[MACE-MPA-0 (machine-learned potential)] 3C-SiC [F-43m]: average volume per atom = 10.6 A^3/atom; vs expt.: volume 10.35 Å³/atom (diffraction)